Simulation summary

| Formula | Space group | Case | Method | Remark | Result | measured |
|---|---|---|---|---|---|---|
| MgInBr₂Cl | P4/mmm, no. 123 | ε_[110] = +1%, uniaxial | r2SCAN | without LO-TO splitting | highest zone-center phonon frequency 325 cm-1 | - |
| Co2AlGa2 | P-3m1 | - | PET-OMat-S (machine-learned potential) | without LO-TO splitting | highest zone-center phonon frequency 365 cm-1 | - |
| GaAl₃PAs₃ | Pm, no. 6 | - | PET-OMAD-S (machine-learned potential) | - | volume 22.2 Å³/atom | - |
| Au₂SnSb | R-3m, no. 166 | - | BEEF-vdW | without LO-TO splitting | highest zone-center phonon frequency 98 cm-1 | - |
| spinel MgV₂O₄ | - | (001) plane strained biaxially by +2% | r2SCAN+D3(BJ)-ATM | not the ground state | volume 10.5 Å³/atom | unstrained MgV2O4 (Fd-3m): volume = 10.66 Å³/atom (diffraction) |
| Ga₂Al₂AsSb₃ | R3m, no. 160 | - | r2SCAN | - | volume 27.6 Å³/atom | - |
| HfZr₂S₂Se₄ | P3m1, no. 156 | - | GLLB-SC | - | hole mass (harmonic mean over directions) 0.327 m_e | - |
| Ta₂Pt | I4/mcm, no. 140 | - | optB86b-vdW | - | volume 17.6 Å³/atom | - |
| Pt3TeS5 | Cm | - | rVV10 | without LO-TO splitting | highest zone-center phonon frequency 328 cm-1 | - |
| FeCo2Ga | Fm-3m | -0.75% uniaxial strain along [111] | r2SCAN | without LO-TO splitting | highest zone-center phonon frequency 276 cm-1 | - |
| BaCaAu2P2 | P-3m1 | - | PBEsol | - | lowest optical phonon at the zone centre (negative if imaginary) 59.17 cm⁻¹ | - |
| Li₂SrI₄ | C2/m, no. 12 | - | MS2 | - | theoretical band gap 4.70 eV | - |
| Sc2C3N6 | R-3c | - | HSE06 | - | formation energy -0.81 eV/atom | - |
| tin dichloride | C2/m, no. 12 | (100) plane strained biaxially by +1.2% | r2SCAN+rVV10 | without LO-TO splitting | highest zone-center phonon frequency 242 cm-1 | - |
| SrMn2P2 | P-3m1 | - | LDA | - | net magnetic moment 0.51 μB/atom | - |
| elemental antimony | I4/mmm, no. 139 | - | r2SCAN | - | density of states within about 0.2 eV of the Fermi level 0.640 states/eV per atom; mean Fermi velocity 14.46 10⁵ m/s | - |
| In3NAs2 | P3m1 | +3% uniaxial strain along [0001] | SevenNet-0 (machine-learned potential) | - | energy relative to the unstrained cell 4.297 meV/atom; uniaxial stress, positive in tension 1.898 GPa | - |
| TiRuW₂N₄ | Amm2, no. 38 | - | r2SCAN | - | formation energy -0.56 eV/atom | - |
| InSiTe₃ | P-31m, no. 162 | (0001) plane strained biaxially by +0.8% | MACE-MPA-0+D3(BJ) (machine-learned potential) | without LO-TO splitting | highest zone-center phonon frequency 490 cm-1 | - |
| Ta₂Zr₃ | Fmmm, no. 69 | same cell size and shape as Ta₂Nb₃ | HSE06 | - | density of states within about 0.2 eV of the Fermi level 1.172 states/eV per atom | - |
| TaV₂Mo₅ | I4/mmm, no. 139 | - | PBEsol | without LO-TO splitting | highest zone-center phonon frequency 318 cm-1 | - |
| Nb3Ru | Fm-3m | - | PBEsol | - | formation energy -0.21 eV/atom | - |
| Ti₂TaSn | P4/mmm, no. 123 | - | HSE06 | - | elastic Debye temperature 342.6 K | - |
| MgHgS₂ | R-3m, no. 166 | under biaxial strain of +1% in the (0001) plane, other dimensions fixed | PET-OMAD-S+D3(BJ) (machine-learned potential) | - | energy relative to the unstrained cell 1.238 meV/atom; mean in-plane stress, positive in tension 0.843 GPa | - |
| CuZnSb | Cmcm, no. 63 | same cell size and shape as CuZnBi | optPBE-vdW | - | density of states within about 0.2 eV of the Fermi level 0.320 states/eV per atom | - |
| Ca₃Ga₆BiSb₂ | C2/m, no. 12 | - | HISS | - | density of states within about 0.4 eV of the Fermi level 0.312 states/eV per atom | - |
| MgZn₂N₂ | P-3m1, no. 164 | under biaxial strain of +2% in the (0001) plane, other dimensions fixed | PBEsol | - | energy relative to the unstrained cell 8.121 meV/atom; mean in-plane stress, positive in tension 6.771 GPa | - |
| SnGe | R-3m, no. 166 | (0001) plane strained biaxially by -1% | r2SCAN | - | strain normal to the (0001) plane 0.549 % | - |
| RuCoGa₂ | C2/m, no. 12 | - | HSE06 | - | theoretical band gap 0.00 eV | - |
| CaPdPtGe₂ | I-4m2, no. 119 | - | HSE12s+SOC | - | density of states within about 0.2 eV of the Fermi level 0.421 states/eV per atom | - |
| tungsten silicide | Fddd, no. 70 | - | PBEsol | without LO-TO splitting | highest zone-center phonon frequency 406 cm-1 | WSi2 (I4/mmm): highest zone-centre phonon = 450 cm⁻¹ (film, Raman scattering) |
| niobium diphosphide | C2/m, no. 12 | ε_[010] = +3.6%, uniaxial | r2SCAN | - | lattice constant a 8.855 Å; lattice constant b 3.414 Å; lattice constant c 7.497 Å; density 5.212 g/cm³; mean distance to the nearest neighbour 2.466 Å; shortest distance from P to its first shell of neighbours 2.192 Å | unstrained NbP2 (C2/m): density = 5.392 g/cm³ (X-ray) |